Computed values

Within r2SCAN+U, BaCrF4 (space group C2/m) is found to have a formation energy per atom of -3.44 eV/atom.

Within r2SCAN+rVV10, PdBa3Br4 (space group I4/mcm, #140) is found to have a first-stage gravimetric bromine release capacity of 9.5 %.

Within r²SCAN, BiLi5O4 (space group P21/m, #11) is found to have a net spin moment of 0.00 μ_B/atom.

In the lab, FeBiO3 (perovskite) shows a saturation moment per atom of 0.01 μB (in a saturating field, 5 K, weak ferromagnetism of canted antiferromagnet, epitaxial film, SQUID magnetometry). Within PBE+U, FeBiO3 (space group Pbam, #55) is found to have a net spin moment of 0.00 μ_B/atom.

ordered CsHg0.5Zn0.5F3 (space group Fm-3m, #225) was studied in r2SCAN+rVV10, where its atomic volume equals 16.6 Å^3/atom.

Within r²SCAN, W2V2Ba6O17 (space group R3m, #160) is found to have a calculated bandgap energy of 2.48 eV.

beta-GaLiO2 was studied in r2SCANh, where its formation energy per atom equals -2.24 eV/atom.

Cs3AuN6 (space group P4/nbm, #125) was studied in HSE06, where its calculated bandgap energy equals 3.49 eV.

Within r²SCAN, In2Au4Sm (space group I4/mmm, #139) is found to have an atomic volume of 20.5 Å^3/atom.

Na3CuF6 (space group P21/c) was studied in GGA-PBE, where its calculated density equals 3.19 g/cm3, its energy above the convex hull of competing phases equals -29 meV/atom and its E_coh equals 3.63 eV/atom.

Within r²SCAN, MoPbCa2O6 (space group Cmcm, #63) is found to have an atomic volume of 17.8 Å^3/atom.

RhNaS2 (space group P63/mmc, #194) was studied in r2SCAN+rVV10, where its net spin moment equals 0.00 μ_B/atom.

Experiment gives CrLaO3 (Pnma) a volume of 11.71 Å³/atom (298 K, diffraction). Within r2SCAN+U, CrLaO3 (space group Im-3, #204) is found to have an atomic volume of 11.7 Å^3/atom.

Within HSE06, LaLiSiO4 (space group I-4, #82) is found to have a net spin moment of 0.00 μ_B/atom.

Within r²SCAN, RbNaAu (space group P4/nmm) is found to have an atomic volume of 34.0 Å^3/atom.

Within PBE0, AlBiF6 (space group P4122, #91) is found to have a net spin moment of 0.00 μ_B/atom.

SrMg5Bi4 (space group P-3m1) was studied in r2SCAN+rVV10, where its shear modulus equals 20 GPa and its Young's modulus E equals 51 GPa.

Within mBJ, Cd3V2O8 (space group C2/m) is found to have a calculated difference between the lowest direct gap and the fundamental band gap in mBJ of 0.07 eV.

K3NaBe2F8 (space group P-3m1) was studied in r²SCAN, where its formation energy per atom equals -3.31 eV/atom.

Within r2SCAN+rVV10, RuRb2Br4F2 (space group I4/mmm, #139) is found to have a net spin moment of 0.00 μ_B/atom.

Within r2SCAN+rVV10, ZrTeSe (space group P3m1, #156) is found to have a calculated density of 5.81 g/cm3, an energy above the convex hull of competing phases of 3 meV/atom and an E_coh of 5.04 eV/atom.

Within r2SCAN+D4, 1T-SiTe2 is found to have a formation energy per atom of 0.04 eV/atom.

Re3Ta3Si2B (space group P-62m, #189) was studied in r²SCAN, where its bulk modulus B0 equals 294 GPa.

Within r2SCAN+rVV10, Tb2Ba3O5Cl2 (space group I4/mmm, #139) is found to have a calculated density of 6.02 g/cm3 and an energy above the convex hull of competing phases of 6 meV/atom.

Within r2SCAN with spin-orbit coupling, PdICl (space group Pca21, #29) is found to have a r²SCAN spin-splitting energy ΔE at the VBM of 6 meV, a r2SCAN Rashba coefficient αR at the valence band maximum of 0.14 eV Å, a r2SCAN share of the spin texture along one axis near the VBM of 54 %, a r²SCAN-calculated overall uniaxial share of spin polarisation at the valence band edge of 54 % and a spin splitting at the bottom of the conduction band with the r2SCAN meta-GGA of 23 meV.

Within r2SCAN+U, VMnLiO4 (space group Pc, #7) is found to have a net spin moment of 0.00 μ_B/atom.

Within r2SCAN+rVV10, SnAuLa (space group F-43m, #216) is found to have a calculated bandgap energy of 0.26 eV.

TaCsF6 (space group Fm-3m, #225) was studied in GGA-PBE, where its calculated density equals 2.88 g/cm3.

Zn2CsF5 (space group P-62m, #189) was studied in GGA-PBE, where its formation energy per atom equals -2.40 eV/atom.

Within r2SCAN+rVV10, GeH4 (space group I41/amd) is found to have a net spin moment of 0.00 μ_B/atom.

Within r²SCAN, TlPd5As (space group P4/mmm, #123) is found to have a calculated density of 11.66 g/cm3, an E_coh of 4.01 eV/atom and a DOS(EF) of 0.15 per eV per atom.

Within HSE06, MnOF (space group P41212, #92) is found to have an atomic volume of 10.6 Å^3/atom.